{"formula": "Al3PAs2", "sg": "Imm2, No. 44", "case": "-1% uniaxial strain along [010]", "xc": "PET-OMAD-S (machine-learned potential)", "volume [Å³/atom]": 21.9}
{"formula": "rhombohedral aluminum carbide", "xc": "PET-OMat-S+D3(BJ) (machine-learned potential)", "volume [Å³/atom]": 11.4, "expt.": "volume = 11.42 Å³/atom (diffraction)"}
{"formula": "NiCuAl2", "sg": "R3m, No. 160", "xc": "LDA", "volume [Å³/atom]": 12.5}
{"formula": "potassium tetrafluorogallate", "sg": "I4/mcm, No. 140", "xc": "SevenNet-0 (machine-learned potential)", "volume [Å³/atom]": 15.7, "expt.": "KGaF4 (Pnma): volume = 14.56 Å³/atom (diffraction)"}
{"formula": "Au4MnO4", "sg": "I-42m, No. 121", "case": "+1.5% uniaxial strain along [001]", "xc": "PBE", "volume [Å³/atom]": 16.4}
{"formula": "Ti3SnS8", "sg": "P-4m2, No. 115", "case": "at 20 GPa", "xc": "SevenNet-0 (machine-learned potential)", "volume [Å³/atom]": 16.3}
{"formula": "MgCdGa4O8", "sg": "F-43m, No. 216", "xc": "MACE-MPA-0 (machine-learned potential)", "volume [Å³/atom]": 11.3}
{"formula": "Li2AgSb", "sg": "Cmcm", "xc": "MACE-MPA-0 (machine-learned potential)", "volume [Å³/atom]": 20.6, "expt.": "Li2AgSb (F-43m): volume = 17.83 Å³/atom (diffraction)"}